Computed values

Formula; Symmetry; Case; Theory; Remark; V/N [Å3/atom]; measured
rhombohedral Ga₃BP₄; R3m; under 5 GPa; r2SCAN meta-GGA; -; 17.3; -
CaHAs; Pnma; -; r2SCAN meta-GGA; -; 19.1; -
monoclinic Ta₂Nb₂W₄B₃C; Cm; -; r2SCAN meta-GGA; -; 13.6; -
tetragonal ZrTi₂Mo; P4/mmm; -; r2SCAN meta-GGA; -; 18.1; -
rhombohedral CoCuAl₄; R-3m; -; MS0; -; 15.2; -
trigonal ordered In₂.₅Al₀.₅N₂As; P3m1; -; HISS; -; 17.8; -
MgGe2O5; Cmcm; -; DFT-LDA; -; 10.4; -
monoclinic Mg₃Pd₆Ag₂Au; C2/m; -; SG4; -; 15.5; -
orthorhombic Y₂RuPdZn; Imm2; -; r2SCAN+rVV10; -; 19.9; -
ZrMn4Cu; F-43m; -; r2SCAN meta-GGA; -; 12.7; -
hexagonal Fe₃GaZn₂; P6/mmm; -; BEEF-vdW; not the ground state; 15.6; -
rhombohedral BP; R-3m; -; OFR2; -; 11.8; BP (F-43m): volume = 11.68 Å³/atom (diffraction)
GeSb3; R-3m; -; HSEsol; -; 27.6; -
C49 HfSi₂; Cmcm; under 16 GPa; HSE06 hybrid DFT; -; 14.7; HfSi2 (Cmcm) at ambient pressure: volume = 16.23 Å³/atom (diffraction)
cubic KNa₂Sb; Fm-3m; -; DFT (PBEsol); -; 28.4; -
trigonal LiSrCuF₆; P312; +1.5% strain applied along the [1-100] axis; HSE06 hybrid DFT; -; 13.3; -
rhombohedral LiIrO₂; R-3m; -; DFT (PBEsol); -; 9.8; -
orthorhombic ordered CsVBr₂.₅Cl₀.₅; Amm2; -; vdW-DF2; not the ground state; 33.7; -
Cd4SSeTe2; R3m; +1% biaxial strain in the (0001) plane; r2SCAN meta-GGA; -; 31.4; -
monoclinic V₅Ni; P2/m; (001) in-plane biaxial strain of +1.5%; HISS; -; 12.6; -
β-WB; Cmcm; -2.4% strain applied along the [010] axis; DFT (PBEsol); -; 10.2; unstrained WB (I41/amd): volume = 10.27 Å³/atom (diffraction)
BaZnO2; Cmcm; -; PET-OMAD-S (machine-learned potential); -; 15.2; BaZnO2 (P3121): volume = 16.84 Å³/atom (diffraction)
r-BN; R3m; at 2 GPa; GFN1-xTB (tight binding); -; 8.4; BN (F-43m) at ambient pressure: volume = 5.91 Å³/atom (diffraction)
rhombohedral ordered Mg₀.₂Cd₀.₄Zn₀.₄O; R3m; (10-10) in-plane biaxial strain of +1%; HSE06 hybrid DFT; -; 13.7; -
Co4GaAl2Sn; Pmmm; -; r2SCAN meta-GGA; -; 12.4; -
trigonal ordered Cd₀.₂₅Zn₀.₇₅Se₀.₇₅Te₀.₂₅; P3m1; -0.75% strain applied along the [11-20] axis; HSE06 hybrid DFT; -; 25.9; -
trigonal AgIrS₂; P-3m1; -; r2SCAN meta-GGA; -; 17.5; -
tetragonal ordered Cd₀.₈Zn₀.₂S; I-4m2; -; DFT-LDA; -; 22.9; -
orthorhombic CuMo₅; Cmmm; -; vdW-DF3-opt2; -; 15.1; -
Pd3Zn; I4/mmm; -; DFT-LDA; -; 13.8; -
hexagonal AlS; P6₃/mmc; under 3 GPa; PET-OMAD-S+D3(BJ) (machine-learned potential); -; 19.2; -
monoclinic ordered Ba₀.₅Sr₀.₅F; C2/m; -; BLYP; -; 28.7; -